Simulation summary

Task: estimate the r2SCAN+D3(BJ) result for rhombohedral Te2Se (R3m).
Answer: lattice constant a 4.063 Å and lattice constant c 19.57 Å

Task: estimate the HISS result for a sheet of TaMoSe4 (Pmma) (4 layers).
Answer: density of states within about 0.2 eV of the Fermi level 0.369 states/eV per atom

Q: What does hybrid DFT (HSE06) give for a (10-10) slab of In6MgCa2 (~11 Å thick, indexed on the ordered crystal's axes, outermost In replaced by Ga)?
A: The work function is 3.42 eV.

Q: What does SevenNet-l3i5 (machine-learned potential) give for Sn substituting for Al in CuZn2AlTe4 (I-42m) (1 in 5)?
A: The substitution energy is 0.95 eV.

Q: What does HSEsol give for Cd on the Mg site in orthorhombic AlPd5Mg2 (Pbam) (substitution level 1/8)?
A: The density of states within about 0.4 eV of the Fermi level is 0.181 states/eV per atom.

Task: estimate the DFT (r2SCAN) result for stannite HgCu2GeS4.
Answer: lattice constant a 5.511 Å and lattice constant c 10.48 Å
In experiments on it, a = 5.487, c = 10.542 Å (diffraction).

Q: What does DFT (PBEsol) give for Eu on the La site (site 1 of 2) in triclinic W2La2O9 (P-1) (substitution level 1/4)?
A: The substitution energy is 2.05 eV.

Q: What does DFT (PBEsol) give for the (001) facet of tetragonal HfBa2O4 (I4/mmm) (6.7-Å-thick slab)?
A: The surface energy is 0.57 J/m2.

Task: estimate the vdW-DF2 result for a (110) film of Hf5RuRh4 (about 9 Å thick).
Answer: work function 3.85 eV

Q: What does DFT (PBEsol) give for Co on the Ru site in L12 Ru3Nb (dopant: Co, 16.7%)?
A: The density of states within about 0.4 eV of the Fermi level is 1.103 states/eV per atom.

Q: What does rVV10 give for a two-dimensional (2D) nanosheet of monoclinic Mo3Nb2S7Se3 (Cm) (2-layer slab) (remark: doubtful)?
A: The work function is 5.95 eV.

Q: What does HSE06@PBE give for rhombohedral BiSbSe2Te (R3m)?
A: The calculated smallest direct gap is 0.965 eV.
When BiSbSe2Te (tetradymite solid solution, R-3m) is measured, the band gap is 0.3 eV (77 K, scanning tunneling spectroscopy).

Q: What does hybrid DFT (HSE06) give for the (110) facet of tetragonal Ag3RuSc4 (P4/mmm) (4.6-Å-thick slab) (remark: doubtful: it includes the strain energy of another functional's geometry)?
A: The surface energy is 1.34 J/m2.

Q: What does HISS+SOC give for a two-dimensional (2D) nanosheet of monoclinic PbGeI4 (C2/m) (2-layer slab)?
A: The ionization potential is 6.69 eV.

Task: estimate the hybrid DFT (HSE06) result for neutral antisite N on the S sublattice in monoclinic PbC2N2S2 (C2/c) (28-atom supercell, elemental reference states).
Answer: formation energy 2.04 eV

Q: What does DFT (r2SCAN) give for tetragonal AlRu3IrTa3 (I4mm)?
A: The volume is 15.3 Å³/atom.

Q: What does hybrid DFT (HSE06) give for the (101) facet of tetragonal AlIn4Ti5 (P4/mmm) (11.6-Å-thick slab)?
A: The calculated band gap is 0.00 eV.

Task: estimate the optPBE-vdW result for a neutral Nb-on-Rh antisite in Nb3Rh (Fm-3m) (32-atom cell).
Answer: density of states within about 0.4 eV of the Fermi level 0.757 states/eV per atom

Task: estimate the DFT (r2SCAN) result for the (110) facet of tetragonal CoRh (I41/amd) (6.4-Å-thick slab).
Answer: mean distance to the nearest neighbour 2.487 Å, distance between the film's outermost nuclei 4.923 Å and shortest distance between two atoms 2.426 Å

Q: What does DFT (PBEsol) give for the (100) facet of monoclinic Cu5Ni (C2/m) (15.0-Å-thick slab)?
A: The surface energy is 1.91 J/m2.

Task: estimate the HSEsol result for a two-dimensional (2D) nanosheet of orthorhombic ScGeSe3 (Cmc21) (2-layer slab).
Answer: density of states within about 0.2 eV of the Fermi level 0.177 states/eV per atom

Task: estimate the DFT (r2SCAN) result for the (100) facet of tetragonal RuCeAsO (P4/nmm) (4.1-Å-thick slab) (remark: doubtful: it includes the strain energy of another functional's geometry).
Answer: surface energy 1.41 J/m2

Task: estimate the OFR2 result for bcc Fe (Im-3m).
Answer: density of states within about 0.4 eV of the Fermi level 0.866 states/eV per atom, spin polarisation near the Fermi level 38.03 % and largest spin moment on one atom 2.175 μB
In the lab, it shows an ordered moment of 2.175 μB (α, for Fe, 300 K, spin moment).

Task: estimate the BEEF-vdW result for the (001) surface of KTcO3 (P21/m) (13.0 Å film).
Answer: electron affinity 2.94 eV